Computed values

compound	space group	functional	remark	result	lab value
Pb2AlBr7	P1, No. 1	r²SCAN+rVV10	-	crystal density 4.66 g cm⁻³; atomization energy per atom 3.10 eV per atom	-
HgGaAlTe4	I-4, No. 82	DFT-HSE06	-	calculated bandgap energy 1.60 eV	-
TiMoPd6	P63/mmc, No. 194	DFT-r2SCAN	-	crystal density 10.87 g cm⁻³; energy relative to the most stable decomposition products 71 meV atom⁻¹; atomization energy per atom 4.68 eV per atom; density of states at the Fermi level 0.49 per eV per atom	-
MgMnNi2	Fm-3m	DFT-r2SCAN	-	volume per atom 12.8 Å^3/atom	-
C8H6O4S2	P-1, No. 2	r²SCAN+D4	-	E_form -0.40 eV per atom	-
NbSbO4	Cc, No. 9	r²SCAN+U	-	E_form -2.40 eV per atom	-
YMg2NbO6	R3, No. 146	DFT-HSE06	-	calculated bandgap energy 5.41 eV	-
ZnVSiO4	Imma	DFT-r2SCAN	-	E_form -2.39 eV per atom	-
LaNi4RhH6	P3m1, No. 156	DFT-r2SCAN	the magnetic order is undecided	net spin moment 0.04 μ_B/atom	-
BaCuO2	I4/mmm	DFT-r2SCAN	-	net spin moment 0.00 μ_B/atom	-
BeF2	I-4, No. 82	DFT-PBEsol	-	volume per atom 19.1 Å^3/atom	BeF2 (P6222): volume = 12.43 Å³/atom (diffraction)
ordered Rb0.5K0.5BrF2	P4/mmm, No. 123	DFT-r2SCAN	-	E_form -1.82 eV per atom	-